First-principles data

orthorhombic CsSmGeSe4 (P212121) by rev-vdW-DF2 => ΔEf -1.18 eV atom⁻¹
hexagonal intermetallic LaCu2 (P6/mmm) by vdW-DF2 => ΔEf -0.40 eV atom⁻¹
cubic lithium fluoride (Fm-3m) by HSE06 (remark: without LO-TO splitting) => highest Γ-point phonon frequency 287 cm-1 [measured: highest zone-centre phonon = 305.2 cm⁻¹]
γ-CuBr (F-43m) by LDA (remark: of the electrons alone, at long wavelengths) => RI 2.60, optical anisotropy Δn 0.000 [measured: refractive index = 2.12 (cubic)]
magnesite (MgCO3) (R-3c) by optB86b-vdW => G_iso 68.0 GPa, isotropic Young's modulus 169 GPa, ν (polycrystalline) 0.246, elastic stiffness constant C11 255 GPa, elastic stiffness constant C12 72.5 GPa, elastic stiffness constant C13 57.4 GPa [measured: shear modulus = 68 GPa (Voigt-Reuss-Hill average of ultrasonic constants), Young's modulus = 169.7 GPa (magnesite), Poisson's ratio = 0.247 (magnesite), C11 = 259 GPa (magnesite, 298 K), C12 = 75.6 GPa (magnesite), C13 = 58.8 GPa (ultrasonic)]
delta-molybdenum mononitride (P63mc) by r2SCANh => unit cell dimension a 5.719 Å, unit-cell edge length c 5.620 Å [measured: a = 5.725, c = 5.608 Å (hexagonal, N superlattice)]
rhombohedral KBOC (R3m) by AM05 => unit cell dimension a 10.103 Å, unit-cell edge length c 9.023 Å [measured: a = 10.062, c = 8.836 Å (X-ray diffraction)]
monoclinic lanthanum orthovanadate (P21/c) by PBEsol => unit cell dimension a 6.661 Å, b-axis lattice constant 7.245 Å, unit-cell edge length c 8.324 Å, angle between the a and c axes 125.54 deg [measured: b = 7.283 Å (powder XRD at ambient pressure, on the paper's own axes)]
sinoite (disilicon dinitride oxide) by PBE0 => calculated minimum direct energy gap 7.33 eV
bismuthinite (bismuth sulphide) (Pnma) by r2SCAN+D3, Reuss's bound, as under hydrostatic pressure => B0 33 GPa [measured: bulk modulus = 38.9 GPa (powder, pressure-volume equation of state)]
alpha-wolfram by PBE0 => elastic stiffness constant C33 597 GPa, elastic stiffness constant C44 182 GPa, elastic stiffness constant C66 182 GPa [measured: C44 = 151 GPa (bcc, single crystal, 298 K)]
zircon-type terbium orthovanadate by r2SCANh => ΔEf -3.32 eV atom⁻¹
calomel (mercury monochloride), lattice parameters and atomic positions from r2SCAN+rVV10 by HISS => calculated minimum direct energy gap 4.35 eV
orthorhombic thallium mercury chloride (TlHgCl3) (Pnma), lattice parameters and atomic positions from r2SCAN+rVV10 by B3LYP (remark: it relaxed far from the starting structure) => calculated minimum direct energy gap 3.81 eV [measured: band gap = 2.74 eV (single crystal, 292 K, optical absorption edge)]
orthorhombic silver cadmium gallium sulfide (AgCd2GaS4) (Pmn21), at the r2SCAN geometry by r2SCAN0 => calculated Eg 3.16 eV [measured: optical gap = 2.15 eV (orthorhombic, 300 K)]
zinc-blende ZnSe by MS2 => B0 66 GPa [measured: bulk modulus = 62.4 GPa]
tetragonal Cd12Ge17B8O58 (P-4) by r2SCAN => unit cell dimension a 14.967 Å, unit-cell edge length c 4.707 Å [measured: a = 14.928, c = 4.697 Å (293 K, diffraction)]
cubic zinc cobaltite (Fd-3m) by r2SCAN+D4 => V/N 9.3 Å^3/atom
Ca2CuO3 (Immm) by vdW-DF2 => calculated minimum direct energy gap 0.52 eV
Ca4LaO(BO3)3 (Cm) by BEEF-vdW => V/N 13.4 Å^3/atom [measured: volume = 13.01 Å³/atom (diffraction)]
cubic cadmium monoxide (Fm-3m) by B3LYP => unit cell dimension a 4.763 Å [measured: a = 4.689 Å (298 K)]
monoclinic manganese tetraboride (P21/c) by MS2 => V/N 7.2 Å^3/atom [measured: MnB4 (C2/m): volume = 7.33 Å³/atom (diffraction)]
hcp Hf (P63/mmc) by r2SCAN => longitudinal sound velocity 3.82 km s⁻¹, transverse sound velocity 2.16 km s⁻¹, TD 254 K [measured: longitudinal speed of sound = 3671 m/s, or 3.671 km/s, transverse speed of sound = 2000 m/s (hcp), Debye temperature = 252 K (compiled low-temperature limit)]
full-Heusler Co2TiGa by HSE06+D3 (remark: in its own antiferromagnetic order) => magnetic moment per atom 0.00 μB/atom [measured: saturation moment per atom = 0.2 μB (L2_1)]